- ZrTi₂Co (P4/mmm): DFT-r2SCAN bulk modulus K 119 GPa
- OsSbSe (P2₁): G0W0 from r2SCAN (with r2SCAN's spin-orbit coupling added) computed Eg^dir (G0W0+SOC) 1.43 eV, lowest direct bandgap relative to the fundamental bandgap (one-shot GW with spin-orbit interaction) 0.19 eV
- Mo(NH₃)₄O(OH)·2H₂O (Cm): DFT-HSE06 computed direct band gap 2.29 eV
- VAu4 (I4/m): DFT-r2SCAN maximum atomic magnetic moment μ_max 2.39 μB, saturation magnetic polarisation Js 0.00 T, magnitude of the spin polarisation P at the Fermi energy 0.00 %, min(E_non-FM) − EFM -80 meV per magnetic atom [measured: ordered moment = 1 μB (for V, pulsed-field magnetization), saturation moment per atom = 0.184 μB (Ni4Mo type)]
- Cs₂InSbCl₆ (Fm3̄m): DFT-r2SCAN V/N 35.0 Å³/atom
- CoPd₂HfO₆ (C2/m): r2SCAN+U maximum atomic magnetic moment μ_max 2.58 μB, saturation magnetic polarisation Js 0.00 T, magnitude of the spin polarisation P at the Fermi energy 0.00 %, min(E_non-FM) − EFM -4.1 meV per magnetic atom
- Au₆AlSi (P1̄): DFT-r2SCAN magnetic moment per atom 0.00 μB per atom
- PdGa₂O₃ (P3): DFT-r2SCAN computed Eg 0.00 eV
- W₆Ge (Cmcm): DFT-r2SCAN volumetric mass density 17.10 g/cc, formation energy with respect to competing phases 113 meV/atom, crystal binding energy relative to isolated atoms 7.27 eV per atom, DOS at the Fermi level 0.43 per eV per atom
- CoAl(B₃O₇)(OH) (Pna2₁): DFT-r2SCAN volumetric mass density 2.21 g/cc, formation energy with respect to competing phases 55 meV/atom, crystal binding energy relative to isolated atoms 5.98 eV per atom
- Na₂ZrO₃ (C2/c): DFT-HSE06 E_f -2.66 eV per atom
- CuZnMnGaO₄ (I4̄): HSEsol (remark: the magnetic order is undecided) maximum atomic magnetic moment μ_max 4.02 μB, saturation magnetic polarisation Js 0.61 T, min(E_non-FM) − EFM 0.0 meV per magnetic atom
- NaFe₅O₈ (P4₃32): r2SCAN+U magnetic moment per atom 0.36 μB per atom
- Ca₂GaSnN₃ (Cm): DFT-r2SCAN volumetric mass density 4.96 g/cc, formation energy with respect to competing phases 57 meV/atom, crystal binding energy relative to isolated atoms 4.24 eV per atom
- Na₂Hg₃Ge₂ (R3̄m), (0001) surface: DFT-r2SCAN specific surface energy 0.26 J m⁻²
- kesterite Cu₂ZnGeS₄: AFQMC on cohesion (with the RPA's size correction) AFQMC atomization energy per atom 3.69 eV per atom, relative correlation contribution to the cohesive energy 47 %